DFT results

K2Ga2Ti3O10 (R3) was studied in DFT (r2SCAN), where its computed band gap equals 3.3 eV.
AsPdS (No. 198) was studied in DFT (r2SCAN), where its energy of formation equals -0.4 eV per atom.
Within r²SCAN+rVV10, Na3CuSe2 (P42/mcm) is found to have a density of 3.28 g/cm³ and a cohesive energy of 3.08 eV/atom.
O4PuRb (No. 47) was studied in DFT (r2SCAN), where its computed band gap equals 0.0 eV.
Ba2Fe4O11Sr2 (No. 65) was studied in r²SCAN+U, where its largest atomic moment equals 3.87 μB, its magnetisation equals 0.00 T and its lead of parallel spins over the best other order equals -115 meV per magnetic atom.
Cl3LuSc (No. 12) was studied in HSEsol, where its energy of formation equals -1.9 eV per atom.
strontium metaborate (No. 15) was studied in DFT (r2SCAN), where its energy of formation equals -2.9 eV per atom.
baddeleyite-type titanium(IV) oxide (No. 14) was studied in DFT (PBE), where its computed least direct gap equals 2.40 eV. As measured, TiO2 (anatase, I41/amd) has a smallest direct gap of 3.98 eV (experiment quoted from earlier work).
NiMn2TiO6 (R3) was studied in r²SCAN+U, where its net moment equals 0.4 μB per atom.
Mn2SSe3Sn (No. 38) was studied in DFT (r2SCAN), where its energy above competing phases equals 38 meV/atom.
Within DFT (PBE), Al3Ni5 (No. 65) is found to have a bulk modulus of 169 GPa.
Within r²SCAN+U, F7KTi2 (No. 38) is found to have a density of 2.78 g/cm³ and an energy above competing phases of 25 meV/atom.
AgPPd5 (No. 123) was studied in DFT (r2SCAN), where its net moment equals 0.0 μB per atom.
Within hybrid DFT (HSE06), defect chalcopyrite cadmium indium telluride is found to have a computed band gap of 1.7 eV. In experiments on it, the band gap is 1.26 eV.
Within DFT (PBE), Cs3NaPb4 (No. 63) is found to have a volume of 47 Å³ per atom. As measured, it has a volume of 43.46 Å³/atom (diffraction).
Within diffusion Monte Carlo on cohesion (with LDA's fixed nodes, against r²SCAN), alpha-lithium metaaluminate is found to have a correction by diffusion Monte Carlo to the cohesive energy of 0.01 eV per atom.
Within r²SCAN+rVV10, FeSbV (No. 216) (ISPIN = 1) is found to have an energy of formation of -0.1 eV per atom.
copper manganite (No. 74) was studied in r²SCAN+U, where its density equals 5.25 g/cm³ and its energy above competing phases equals 28 meV/atom. As measured, CuMn2O4 (Fd-3m) has a density of 5.01 g/cm³.
Within hybrid DFT (HSE06), GeS2 (P42/nmc) is found to have a computed least direct gap of 2.46 eV.
AuBaC4Li (No. 5) was studied in DFT (r2SCAN), where its electronic permittivity by r2SCAN equals 4.17.
TmCuTeS (P21/c) was studied in DFT (r2SCAN) (remark: 4f moments left out), where its net moment equals 0.0 μB per atom.
Mn2VO6 (P-421m) was studied in r²SCAN+U, where its volume equals 9 Å³ per atom.
Pd2SnU2 (No. 127) was studied in DFT (r2SCAN), where its energy of formation equals -0.5 eV per atom.
Within DFT (r2SCAN), K2SrSn4 (I4/mcm) is found to have a volume of 38 Å³ per atom.